Calculated properties

We ran HSE06+BSE on Ca3PbF8 (space group Pm-3m, cubic) ((001)-plane biaxial strain: +1.6%) and found that its Eb (lowest direct exciton) is 1.444 eV, its lowest optically allowed excitonic transition energy is 5.498 eV and its index of refraction at 589 nm (excitons included) is 1.680.

When fluorite CaF2 (+3% biaxial (110) strain at constant perpendicular cell length) is calculated with HSE06+BSE, the Eb (lowest direct exciton) is 1.350 eV, the lowest optically allowed excitonic transition energy is 7.867 eV and the index of refraction at 589 nm (excitons included) is 1.565. Measurements on unstrained CaF2 (Fm-3m) find an exciton binding energy of 1 eV (single crystal, from exciton peak to conduction band bottom, spectra accuracy about 0.6 eV, X-ray emission/quantum yield spectra) and a refractive index of 1.434 (at 589 nm).

When N (space group P63/mmc, hexagonal) (+4.5% axial strain along [11-20] at fixed cross-section) is calculated with HSE06+BSE, the Eb (lowest direct exciton) is 6.348 eV, the lowest optically allowed excitonic transition energy is 7.469 eV and the index of refraction at 589 nm (excitons included) is 1.380. In the lab, unstrained N2 (solid) shows a refractive index of 1.22 (4 K).

We ran HSE06+BSE on ZrSiO4 (space group I-4m2, tetragonal) and found that its Eb (lowest direct exciton) is 0.710 eV, its lowest optically allowed excitonic transition energy is 4.510 eV and its index of refraction at 589 nm (excitons included) is 1.983. In the lab, ZrSiO4 (zircon) shows a refractive index of 1.923 (at 589 nm, birefringent).

When K2NaH3F6 (space group C2/m, monoclinic) is calculated with HSE06+BSE, the Eb (lowest direct exciton) is 2.353 eV, the lowest optically allowed excitonic transition energy is 6.846 eV and the index of refraction at 589 nm (excitons included) is 1.364.

We ran HSE06+BSE on Ba2SrF6 (space group Immm, orthorhombic) and found that its Eb (lowest direct exciton) is 1.137 eV, its lowest optically allowed excitonic transition energy is 7.668 eV and its index of refraction at 589 nm (excitons included) is 1.554.

When r-BN (uniaxial strain ε = -2% along [11-20]) is calculated with HSE06+BSE, the Eb (lowest direct exciton) is 0.817 eV, the lowest optically allowed excitonic transition energy is 5.216 eV and the index of refraction at 589 nm (excitons included) is 2.200. When unstrained BN (F-43m) is measured, the refractive index is 2.1 (300 K, infrared). When unstrained BN (hexagonal, P63/mmc) is measured, the exciton binding energy is 130 meV.

We ran HSE06+BSE on PbCl2 (space group P21/m, monoclinic) and found that its Eb (lowest direct exciton) is 0.585 eV and its index of refraction at 589 nm (excitons included) is 2.378. In experiments on PbCl2 (phase not stated), the refractive index is 2.2 (yellow light).

When o-HfO2 (space group Pca21, orthorhombic) ((100)-plane biaxial strain: +1%) is calculated with HSE06+BSE, the Eb (lowest direct exciton) is 0.658 eV, the lowest optically allowed excitonic transition energy is 5.634 eV and the index of refraction at 589 nm (excitons included) is 2.248. As measured, unstrained HfO2 (phase not stated) has a refractive index of 2.122 (at 589 nm).

When BTe (space group Fmm2) is calculated with HSE06+BSE, the Eb (lowest direct exciton) is 0.256 eV and the index of refraction at 589 nm (excitons included) is 3.210.

We ran HSE06+BSE on MgGeF4 (space group Amm2, orthorhombic) and found that its Eb (lowest direct exciton) is 1.012 eV, its lowest optically allowed excitonic transition energy is 4.812 eV and its index of refraction at 589 nm (excitons included) is 1.870.

We ran HSE06+BSE on FrLi3S2 (space group P-3m1, trigonal) (+2% biaxial (10-10) strain at constant perpendicular cell length) and found that its Eb (lowest direct exciton) is 0.956 eV and its index of refraction at 589 nm (excitons included) is 2.105.

When BaZrF6 (space group Fm-3m, cubic) is calculated with G0W0+BSE, the Eb (lowest direct exciton) is 3.876 eV, the lowest optically allowed excitonic transition energy is 7.391 eV and the index of refraction at 589 nm (excitons included) is 1.398.

We ran HSE06+BSE on BiGaF6 (space group R-3, rhombohedral) ((11-20)-plane biaxial strain: +0.5%) and found that its Eb (lowest direct exciton) is 1.279 eV, its lowest optically allowed excitonic transition energy is 5.287 eV and its index of refraction at 589 nm (excitons included) is 1.704.

We ran HSE06+BSE on RbLiCl2 (space group P4/nmm, tetragonal) (uniaxial strain ε = +2.4% along [001]) and found that its Eb (lowest direct exciton) is 0.870 eV, its lowest optically allowed excitonic transition energy is 5.454 eV and its index of refraction at 589 nm (excitons included) is 1.739.

When ScAl3N4 (space group Pm, monoclinic) is calculated with HSE06+BSE, the Eb (lowest direct exciton) is 0.796 eV, the lowest optically allowed excitonic transition energy is 4.479 eV and the index of refraction at 589 nm (excitons included) is 2.289.